DFT results

At the DFT-r2SCAN level, MoInO [P-3] shows a density of 7.34 g/cm³, an energy above competing phases of 132 meV/atom, a cohesive energy of 4.57 eV/atom and a states at Fermi level of 0.27 per eV per atom.
According to r²SCAN+rVV10, RuNbCrSe6 [P-1] has a density of 6.25 g/cm³, an energy above competing phases of 60 meV/atom, a cohesive energy of 4.41 eV/atom and a states at Fermi level of 0.25 per eV per atom.
At the DFT-r2SCAN level, AgScC [P4/mmm] shows a formation energy of -0.4 eV per atom.
According to DFT-HSE06, Si2BP [I-42d] has a computed band gap of 0.9 eV.
At the r²SCAN+rVV10 level, BaAuGaSe3 [P4cc] shows a volume of 27 Å³ per atom.
In the lab, In2BaO4 (P21/c) shows a volume of 14.68 Å³/atom (diffraction). At the r²SCANh level, In2BaO4 [P6_3/mmc] shows a volume of 17 Å³ per atom.
According to r²SCAN+rVV10, Ga2Co2Fe2NbZr(111) surface [P-4m2] has a work function of 4.0 eV.
According to DFT-r2SCAN, Ti2NbAl [Pm] has a bulk modulus of 131 GPa.
According to r²SCAN+DMFT at 600 K with a fixed double counting, paramagnetic, Nb6KTe8 [P-3] has a paramagnet's gap by DMFT of 0.0 eV, a mass enhancement by DMFT of 1.10, an electronic heat capacity coefficient γ by DMFT, per formula unit of 6.8 mJ/(mol K²), a largest instantaneous local moment along one axis by DMFT of 1.68 μB and a paramagnet's largest lasting local moment along one axis by DMFT of 0.03 μB.
At the DFT-r2SCAN level, Y5FeRu [Cc] shows a volume of 26 Å³ per atom.
At the DFT-r2SCAN level, KSiB3 [R-3m] shows a shear modulus of 88 GPa and a Young's modulus of 204 GPa.
At the r²SCAN+rVV10 level, Ru2Ag3As5 [P21/c] shows a density of 8.55 g/cm³, an energy above competing phases of 45 meV/atom, a cohesive energy of 4.06 eV/atom and a states at Fermi level of 0.12 per eV per atom.
At the DFT-r2SCAN level, Re2Mo2H3 [P-3m1] shows a density of 14.33 g/cm³, an energy above competing phases of 22 meV/atom, a cohesive energy of 4.75 eV/atom and a states at Fermi level of 0.35 per eV per atom.
Measurements on AlN (F-43m) find a smallest direct gap of 5.93 eV (film, spectroscopic ellipsometry). According to DFT-HSE06, AlN [Pa-3] has a computed least direct gap of 3.56 eV.
At the DFT-HSE06 level, GaAlO2H2F4 [Imma] shows a computed band gap of 6.8 eV.
According to DFT-r2SCAN, Mn7W3Nb3 [R3m] has a computed band gap of 0.0 eV.